Computed values

| formula | space group | case | functional | remark | result | experimental value |
|---|---|---|---|---|---|---|
| schmitterite (UTeO5) | - | - | r2SCAN+D4 | - | exfoliation energy 40.8 meV/Å²; exfoliation energy without the dispersion term 26.4 meV/Å² | - |
| orthorhombic RaHfN2 | Pna2_1, No. 33 | - | DFT (r2SCAN) | - | electronic permittivity by r2SCAN 5.70 | - |
| CaNi3O6 | P6322 | - | r2SCAN+U | - | shear modulus 57 GPa; Young's modulus 147 GPa | - |
| trigonal Ca2Y2CuAu3Si4 | P-3m1, No. 164 | - | DFT (r2SCAN) | - | shear modulus 46 GPa; Young's modulus 116 GPa | - |
| triclinic Na6(BO4)(BO3) | P-1, No. 2 | (001) slab | DFT (r2SCAN) | - | surface energy 0.51 J/m² | - |
| trigonal Sc3Mg2B4 | P-3m1, No. 164 | - | DFT (r2SCAN) | - | mean surface energy of the equilibrium shape 1.28 J/m²; share of the equilibrium shape on its main form of face 38 %; flatness of the equilibrium shape 1.98; elongation of the equilibrium shape 1; sphericity of the equilibrium shape 0.87; formation energy of a 5 nm particle -0.442 eV per atom | - |
| rhombohedral Ca4HfO6 | R-3c, No. 167 | spin-unpolarized | r2SCAN+U+rVV10 | - | formation energy -3.37 eV per atom | - |
| orthorhombic V3O7 | Pmma, No. 51 | - | DFT (r2SCAN) | - | shear modulus 34 GPa; Young's modulus 86 GPa | - |
| rhombohedral KNbO3 | - | - | HSEsol | - | volume 12.6 Å³ per atom | KNbO3 (P4mm): volume = 12.98 Å³/atom (diffraction) |
| hexagonal Ni8CoSn4Te8 | P6_3/mmc, No. 194 | - | DFT (r2SCAN) | - | formation energy -0.25 eV per atom | - |
| cubic Mn4Ni6CuGe6 | Im-3m, No. 229 | - | DFT (r2SCAN) | - | shear modulus 56 GPa; Young's modulus 147 GPa | - |
| CuAl3P2Se2 | Pmc21 | - | hybrid DFT (HSE06) | - | formation energy -0.77 eV per atom | - |
| ZrMo3O8 | P-3m1 | - | hybrid DFT (HSE06) | - | calculated band gap 1.64 eV | - |
| triclinic La31YCTe23 | P1, No. 1 | (112) slab | r2SCAN+rVV10 | perhaps lowered by a distortion | surface energy 0.89 J/m² | - |
| orthorhombic K2Co3Ga13 | Pmma, No. 51 | (001) slab, spin-unpolarized | r2SCAN+rVV10 | - | work function 1.81 eV | - |
| tetragonal Sr3SiO5 | P4/ncc, No. 130 | - | DFT (PBEsol) | - | shear modulus 49 GPa; Young's modulus 115 GPa | - |
| monoclinic LiMgAlSi3As6 | P2_1, No. 4 | - | DFT (r2SCAN) | - | volume 22.2 Å³ per atom | - |
| cubic TiW3 | Fm-3m, No. 225 | (331) slab | DFT (r2SCAN) | - | surface energy 3.25 J/m² | - |
| orthorhombic CuAsTe | Pnma, No. 62 | (011) slab | r2SCAN+rVV10 | - | work function 5.03 eV | - |
| tetragonal FePd3 | I4/mmm, No. 139 | - | DFT (r2SCAN) | - | volume 14.4 Å³ per atom | - |
| triclinic V2W8Mo2O35 | P-1, No. 2 | - | DFT (r2SCAN) | - | electronic permittivity by r2SCAN 5.30 | - |
| tetragonal Zr3TaN4 | P4/mmm, No. 123 | - | DFT (r2SCAN) | - | bulk modulus 281 GPa | - |
| rhombohedral Sr3Mg5Se8 | R-3m, No. 166 | - | DD-RSH-CAM with spin-orbit coupling | - | calculated band gap 3.45 eV | - |
| full-Heusler Co2HfSi | - | - | DFT (r2SCAN) | - | formation energy -0.58 eV per atom | - |
| tetragonal Mg3Pt6HgGa2 | I4/mmm, No. 139 | - | DFT (r2SCAN) | - | bulk modulus 160 GPa | - |
| orthorhombic Os2Ir5Al8 | Cmmm, No. 65 | (100) slab, slab: large | DFT (r2SCAN) | - | adsorption energy of CO by r2SCAN -1.90 eV | - |
| Y2ThSiON4 | I4/mcm | - | DFT (r2SCAN) | - | volume 12.4 Å³ per atom | - |
| tetragonal ZnCN2 | I-42d, No. 122 | - | r2SCAN+rVV10 | - | volume 12.8 Å³ per atom | volume = 13.16 Å³/atom (293 K, diffraction) |
| monoclinic Eu3IrC4 | C2/m, No. 12 | (001) slab | r2SCAN+rVV10 | - | work function 2.29 eV | - |
| triclinic Cr3Ti2WO16 | P-1, No. 2 | - | r2SCAN+rVV10 | - | density 4.07 g/cm³; energy above competing phases 21 meV/atom; cohesive energy 5.66 eV/atom | - |
| Sr2Si5N8 | Pmn21 | - | PBEsol ΔSCF | - | Stokes shift of Ce³⁺ 0.34 eV | - |
| Pt2Ge | I4/mmm | (101) surface, slab: large | DFT (r2SCAN) | - | adsorption energy of O by r2SCAN 1.32 eV; adsorption energy of OH by r2SCAN -0.05 eV; adsorption energy of O less that of OH by r2SCAN 1.38 eV | - |